Computed values

TiNb$_2$Sn [P4$_2$/mmc] was studied in r²SCAN+D3(BJ)-ATM+SOC, where its calculated VBM–CBM gap equals 0.0 eV. Sn3Ge3Si2 [R3m] was studied in LDA, where its calculated VBM–CBM gap equals 0.0 eV. Within r²SCAN, ScAuGe [F$\bar{4}$3m] (-0.8% [111] uniaxial strain) is found to have a calculated VBM–CBM gap of 0.3 eV. Within DSH, NaK$_2$Rb$_2$F$_5$ [C2/m] is found to have a calculated VBM–CBM gap of 12.1 eV. Cd4MgSe2Te3 [Imm2] was studied in BEEF-vdW, where its calculated VBM–CBM gap equals 0.7 eV. VTaNbC3 [P-3m1] (on the lattice of TiTaNbC3) was studied in r²SCAN+rVV10, where its calculated VBM–CBM gap equals 0.0 eV. Within r²SCAN+rVV10, W$_2$Mo$_2$Se$_7$S [P1] is found to have a calculated VBM–CBM gap of 1.0 eV. NbTa$_2$VC$_2$ [Pm] was studied in HSE06, where its calculated VBM–CBM gap equals 0.0 eV. pyrite-type MgO$_2$ was studied in HSE06, where its calculated VBM–CBM gap equals 6.6 eV. When MgO2 (Pa-3) is measured, the optical gap is 4.41 eV (nanostructure, UV-Vis absorption). Within PBE0, Sr6SeSTe4 [C2/m] is found to have a calculated VBM–CBM gap of 3.1 eV. Sr$_3$Al$_2$O$_6$ [I4/mmm] was studied in GW (G0W0 from r²SCAN), where its calculated VBM–CBM gap equals 4.0 eV. In the lab, Sr3Al2O6 (Pa-3) shows a band gap of 6.3 eV. Within HSE06, CoAuP [P4/nmm] is found to have a calculated VBM–CBM gap of 0.0 eV.